Calculated properties

| Compound | Space group | System | Theory | Remark | Result | measured |
|---|---|---|---|---|---|---|
| BiSeO | I4/mmm, tetragonal | under 6 GPa | HSE06 | - | a-axis lattice constant 3.909 Å; c lattice constant 15.05 Å; crystal density 8.781 g cm⁻³; average nearest-neighbour interatomic distance 2.315 Å; distance from selenium to the closest atom in its first coordination shell 2.302 Å; longest Se–X distance (X = first-shell neighbor) 2.302 Å | - |
| La2FeAlO6 | I4/m | +1.5% biaxial strain in the (001) plane | HSE06 | not the ground state | a-axis lattice constant 5.511 Å; c lattice constant 7.674 Å; crystal density 6.505 g cm⁻³; average nearest-neighbour interatomic distance 2.028 Å; distance from iron to the closest atom in its first coordination shell 1.964 Å; longest Fe–X distance (X = first-shell neighbor) 2.034 Å | - |
| Ca2MgAsSb | Cmc2_1, orthorhombic | under 2 GPa | r²SCAN | - | a-axis lattice constant 4.373 Å; lattice constant b 16.28 Å; c lattice constant 7.520 Å; crystal density 3.737 g cm⁻³; average nearest-neighbour interatomic distance 2.787 Å; distance from antimony to the closest atom in its first coordination shell 2.857 Å | - |
| rubidium zirconium bromide Rb2ZrBr6 | I4/m, tetragonal | - | PBEsol | - | a-axis lattice constant 7.460 Å; c lattice constant 10.80 Å; crystal density 4.098 g cm⁻³; average nearest-neighbour interatomic distance 2.827 Å | - |
| iridium nickel silicide Ir4NiSi2 | R-3m, rhombohedral | (0001) in-plane biaxial strain of +1.5% | r²SCAN | - | a-axis lattice constant 4.115 Å; c lattice constant 19.74 Å; crystal density 15.21 g cm⁻³; average nearest-neighbour interatomic distance 2.440 Å; distance from nickel to the closest atom in its first coordination shell 2.467 Å; longest Ni–X distance (X = first-shell neighbor) 2.509 Å | - |
| intermetallic TiPdAu | I4mm, tetragonal | (110) in-plane biaxial strain of -0.5% | r²SCAN | - | a-axis lattice constant 3.351 Å; c lattice constant 8.469 Å; crystal density 12.26 g cm⁻³; average nearest-neighbour interatomic distance 2.710 Å; distance from titanium to the closest atom in its first coordination shell 2.700 Å; longest Ti–X distance (X = first-shell neighbor) 2.923 Å | - |
| magnesium mercury selenide MgHg2Se3 | Cm, monoclinic | - | HSE06 | - | a-axis lattice constant 7.465 Å; lattice constant b 12.93 Å; c lattice constant 4.333 Å; crystal density 6.460 g cm⁻³; average nearest-neighbour interatomic distance 2.612 Å; average distance from Se to its 4 nearest neighbors 2.642 Å | - |
| calcium cadmium copper arsenide Ca3Cd2Cu2As4 | P-3m1, trigonal | - | r²SCAN | - | a-axis lattice constant 4.263 Å; c lattice constant 15.14 Å; crystal density 5.378 g cm⁻³; average nearest-neighbour interatomic distance 2.692 Å; distance from cadmium to the closest atom in its first coordination shell 2.653 Å; longest Cd–X distance (X = first-shell neighbor) 3.110 Å | - |
| orthorhombic bismuth metasilicate | Cmc2_1, orthorhombic | (100) in-plane biaxial strain of -1% | r²SCAN | - | a-axis lattice constant 15.34 Å; lattice constant b 5.435 Å; c lattice constant 5.287 Å; crystal density 7.925 g cm⁻³; average nearest-neighbour interatomic distance 1.893 Å; distance from silicon to the closest atom in its first coordination shell 1.609 Å | Bi2SiO5 (Cmc21): a = 15.19, c = 5.314 Å (on the paper's own axes) |
| Cu2Bi2O2SSe | P4mm, tetragonal | under uniaxial strain of +2.4% in the [001] direction | r2SCAN+D3(BJ) | - | a-axis lattice constant 3.847 Å; c lattice constant 8.948 Å; crystal density 8.627 g cm⁻³; average nearest-neighbour interatomic distance 2.351 Å; distance from sulfur to the closest atom in its first coordination shell 2.351 Å; longest S–X distance (X = first-shell neighbor) 2.351 Å | - |
| intermetallic TaMo8 | I4/mmm, tetragonal | under 1.5 GPa | r²SCAN | - | a-axis lattice constant 9.480 Å; c lattice constant 3.160 Å; crystal density 11.09 g cm⁻³; average nearest-neighbour interatomic distance 2.713 Å; distance from tantalum to the closest atom in its first coordination shell 2.761 Å; longest Ta–X distance (X = first-shell neighbor) 2.761 Å | - |
| ZnAlPSe | R3m, rhombohedral | (0001) in-plane biaxial strain of +2.4% | r²SCAN | - | a-axis lattice constant 4.015 Å; c lattice constant 19.08 Å; crystal density 3.783 g cm⁻³; average nearest-neighbour interatomic distance 2.383 Å; distance from zinc to the closest atom in its first coordination shell 2.339 Å; longest Zn–X distance (X = first-shell neighbor) 2.491 Å | - |
| intermetallic Y2ZnIn | P4/mmm, tetragonal | under uniaxial strain of -2.4% in the [001] direction | r²SCAN | - | a-axis lattice constant 3.666 Å; c lattice constant 7.239 Å; crystal density 6.111 g cm⁻³; average nearest-neighbour interatomic distance 3.128 Å; distance from yttrium to the closest atom in its first coordination shell 3.093 Å; longest Y–X distance (X = first-shell neighbor) 3.862 Å | - |
| intermetallic CoPt3 | R-3m, rhombohedral | - | r²SCAN | - | a-axis lattice constant 2.728 Å; c lattice constant 26.86 Å; crystal density 18.53 g cm⁻³; average nearest-neighbour interatomic distance 2.633 Å | - |
| In2NP | P3m1, trigonal | under 0.5 GPa | r²SCAN | - | a-axis lattice constant 3.838 Å; c lattice constant 19.02 Å; crystal density 5.639 g cm⁻³; average nearest-neighbour interatomic distance 2.284 Å; distance from nitrogen to the closest atom in its first coordination shell 2.153 Å; longest N–X distance (X = first-shell neighbor) 2.288 Å | - |
| rhombohedral tricalcium silicate | R3m, rhombohedral | - | r²SCAN | - | a-axis lattice constant 7.119 Å; c lattice constant 25.14 Å; crystal density 3.092 g cm⁻³; average nearest-neighbour interatomic distance 1.952 Å; distance from silicon to the closest atom in its first coordination shell 1.619 Å; longest Si–X distance (X = first-shell neighbor) 1.657 Å | a = 7, c = 25 Å (diffraction), density = 3.02 g/cm³ (hatrurite) |
| tin germanide SnGe4 | R3m, rhombohedral | under uniaxial strain of -0.8% in the [0001] direction | r²SCAN | - | a-axis lattice constant 4.154 Å; c lattice constant 50.42 Å; crystal density 5.412 g cm⁻³; average nearest-neighbour interatomic distance 2.497 Å; distance from tin to the closest atom in its first coordination shell 2.582 Å; longest Sn–X distance (X = first-shell neighbor) 2.640 Å | - |
| Zr3TaC | Pm-3m | - | r²SCAN | - | a-axis lattice constant 4.553 Å; crystal density 8.209 g cm⁻³; average nearest-neighbour interatomic distance 2.465 Å; average distance from Zr to its 2 nearest neighbors 2.277 Å | - |
| CsRbLiAlH6 | P3m1 | - | r²SCAN | - | a-axis lattice constant 6.039 Å; c lattice constant 4.907 Å; crystal density 2.768 g cm⁻³; average nearest-neighbour interatomic distance 2.038 Å | - |
| TaN2F4 | P-1, triclinic | under uniaxial strain of -1.5% in the [001] direction | rVV10 | - | a-axis lattice constant 3.447 Å; lattice constant b 4.613 Å; average nearest-neighbour interatomic distance 1.726 Å; distance from nitrogen to the closest atom in its first coordination shell 1.104 Å; longest N–X distance (X = first-shell neighbor) 1.104 Å | - |
| intermetallic Fe5Ga | C2/m, monoclinic | under uniaxial strain of +1.6% in the [010] direction | r²SCAN | - | a-axis lattice constant 8.516 Å; lattice constant b 4.141 Å; c lattice constant 5.007 Å; crystal density 8.014 g cm⁻³; average nearest-neighbour interatomic distance 2.463 Å; distance from iron to the closest atom in its first coordination shell 2.452 Å | - |
| Cs3Rb2CuSb2 | R-3m | - | r²SCAN | - | a-axis lattice constant 6.353 Å; c lattice constant 29.02 Å; crystal density 4.307 g cm⁻³; average nearest-neighbour interatomic distance 3.301 Å; distance from cesium to the closest atom in its first coordination shell 3.738 Å; longest Cs–X distance (X = first-shell neighbor) 4.554 Å | - |
| MgCdTe2 | P-4m2 | at 1 GPa | r²SCAN | - | a-axis lattice constant 4.575 Å; c lattice constant 6.429 Å; crystal density 4.837 g cm⁻³; average nearest-neighbour interatomic distance 2.784 Å; distance from magnesium to the closest atom in its first coordination shell 2.771 Å; longest Mg–X distance (X = first-shell neighbor) 2.771 Å | - |
| sodium tantalum nitride NaTaN2 | R-3m, rhombohedral | under 2.5 GPa | r²SCAN | - | a-axis lattice constant 3.113 Å; c lattice constant 16.71 Å; crystal density 8.241 g cm⁻³; average nearest-neighbour interatomic distance 2.194 Å; distance from tantalum to the closest atom in its first coordination shell 2.103 Å; longest Ta–X distance (X = first-shell neighbor) 2.103 Å | NaTaN2 (R-3m) at ambient pressure: a = 3.139, c = 16.925 Å |